First-principles data

When In1 N2 Sc1 in P4/mmm (-1.5% uniaxial deformation along [001]) is calculated with GGA-PBEsol, the lowest zone-center optical phonon frequency (negative if imaginary) is 149.8 cm-1.
When Ba1 F8 Sr3 in R-3m is calculated with PET-MAD-S 1.6+D3(BJ) (machine-learned potential), the lowest zone-center optical phonon frequency (negative if imaginary) is 58.18 cm-1.
We ran PBE+D3(BJ) on Br2 Cu1 Li1 in P-4m2 ((001)-plane biaxial strain: -0.75%) and found that its lowest zone-center optical phonon frequency (negative if imaginary) is 78.36 cm-1, its average high-frequency dielectric constant is 4.060 and its directionally averaged long-wavelength refractive index is 2.015.
We ran SevenNet-l3i5 (machine-learned potential) on Al1 Ta4 Te8 in F-43m and found that its lowest zone-center optical phonon frequency (negative if imaginary) is 44.47 cm-1.
When Ag1 Th2 in I4/mcm (lattice fixed to that of Th2Cu) is calculated with SevenNet-0 (machine-learned potential), the lowest zone-center optical phonon frequency (negative if imaginary) is 44.15 cm-1.
When O4 P1 Sc1 in I-4 is calculated with GGA-PBE, the lowest zone-center optical phonon frequency (negative if imaginary) is 13.42 cm-1.
We ran PET-OMat-S (machine-learned potential) on NaGaP2S7 in C2 and found that its lowest zone-center optical phonon frequency (negative if imaginary) is 25.50 cm-1.
When Bi1 K1 O2 in P4mm is calculated with LDA, the lowest zone-center optical phonon frequency (negative if imaginary) is 152.1 cm-1.
We ran LDA on Cd3 Se1 Te2 in P3m1 (uniaxial [0001] strain of -3.6%, laterally clamped) and found that its lowest zone-center optical phonon frequency (negative if imaginary) is 25.43 cm-1.
We ran GGA-PBEsol on hexagonal diamond Sn in P63/mmc and found that its lowest zone-center optical phonon frequency (negative if imaginary) is 25.01 cm-1.
We ran MACE-MPA-0+D3(BJ) (machine-learned potential) on As1 Ga2 N3 in Imm2 (lattice fixed to that of InGa2N3) and found that its lowest zone-center optical phonon frequency (negative if imaginary) is -39.97 cm-1.
When Pb2 S1 Se1 in P4/mmm (-1% uniaxial deformation along [001]) is calculated with GGA-PBEsol, the lowest zone-center optical phonon frequency (negative if imaginary) is 15.27 cm-1.
When hexagonal WSi2 in P6222 is calculated with revPBE, the lowest zone-center optical phonon frequency (negative if imaginary) is 151.3 cm-1.
When Ge3 Sn1 in P-4m2 is calculated with GGA-PBE, the lowest zone-center optical phonon frequency (negative if imaginary) is 59.53 cm-1.
We ran MACE-MPA-0 (machine-learned potential) on O3 Re1 Sr1 in P63mc (remark: doubtful: it relaxed to a cell whose proportions differ from the given one's by over 8%) and found that its lowest zone-center optical phonon frequency (negative if imaginary) is -141.0 cm-1.
We ran GGA-PBE on Ge1 O4 Sn1 in Cmmm ((010)-plane biaxial strain: -3%) and found that its lowest zone-center optical phonon frequency (negative if imaginary) is 45.09 cm-1.
We ran r²SCAN on Ge3Si5 in Cmm2 and found that its lowest zone-center optical phonon frequency (negative if imaginary) is 99.49 cm-1.
We ran LDA on Cu1 Ti1 in P-6m2 and found that its lowest zone-center optical phonon frequency (negative if imaginary) is 125.8 cm-1.
When rutile-type NiF2 ((001)-plane biaxial strain: +1%) is calculated with CHGNet 0.3.0 (machine-learned potential), the lowest zone-center optical phonon frequency (negative if imaginary) is 61.37 cm-1.
We ran GGA-PBEsol on BaPbSn2O6 in P4/mmm and found that its lowest zone-center optical phonon frequency (negative if imaginary) is -82.87 cm-1 and its average high-frequency dielectric constant is 5.425.
We ran bond-order (force field) on Cd1 Te2 Zn1 in P-4m2 ((110)-plane biaxial strain: +2.4%) and found that its lowest zone-center optical phonon frequency (negative if imaginary) is 83.23 cm-1.
When B2 Na4 O5 in C2/c ((100) plane strained biaxially by +2%, remaining dimensions unchanged) is calculated with GGA-PBE, the lowest zone-center optical phonon frequency (negative if imaginary) is 73.45 cm-1, the average high-frequency dielectric constant is 2.422 and the directionally averaged long-wavelength refractive index is 1.556.
When argutite (GeO2) ((001)-plane biaxial strain: +1%) is calculated with PBE+D3(BJ)-ATM, the lowest zone-center optical phonon frequency (negative if imaginary) is 149.7 cm-1, the average high-frequency dielectric constant is 4.562 and the directionally averaged long-wavelength refractive index is 2.136. Experiment gives unstrained GeO2 (P42/mnm) an electronic permittivity of 4.4 (along c). Experiment gives unstrained GeO2 (tetragonal, rutile, P42/mnm) a refractive index of 2.05.
We ran PET-OMAD-S (machine-learned potential) on a 2D form of Ge1 Se2 Sn1 (strained +1% along both in-plane axes) and found that its lowest zone-center optical phonon frequency (negative if imaginary) is 59.50 cm-1.
When Ga1 In1 O3 in R3c is calculated with SevenNet-l3i5 (machine-learned potential), the lowest zone-center optical phonon frequency (negative if imaginary) is 128.3 cm-1.
When NaCl-type SnSe (-0.75% uniaxial deformation along [001]) is calculated with LDA, the lowest zone-center optical phonon frequency (negative if imaginary) is 54.94 cm-1.
When Br3 Cl3 Cs2 Cu2 in Cm is calculated with SevenNet-0+D3(BJ) (machine-learned potential), the lowest zone-center optical phonon frequency (negative if imaginary) is 28.00 cm-1.
When As1 P1 S4 in I-4 is calculated with PET-OMAD-S (machine-learned potential), the lowest zone-center optical phonon frequency (negative if imaginary) is 41.37 cm-1.
We ran MACE-MPA-0 (machine-learned potential) on Ge1 Mg2 Nb1 O6 in R3 and found that its lowest zone-center optical phonon frequency (negative if imaginary) is 140.2 cm-1.
When Ga2 Se1 Te1 in P-6m2 ((0001) plane strained biaxially by +2.4%, remaining dimensions unchanged) is calculated with LDA, the lowest zone-center optical phonon frequency (negative if imaginary) is 13.88 cm-1.
When Hf1 Se6 Zr2 in I4/mmm is calculated with MACE-MPA-0 (machine-learned potential), the lowest zone-center optical phonon frequency (negative if imaginary) is 30.93 cm-1.
We ran EAM (force field) on Co1 Fe2 Ni1 in P4/mmm and found that its lowest zone-center optical phonon frequency (negative if imaginary) is 194.6 cm-1.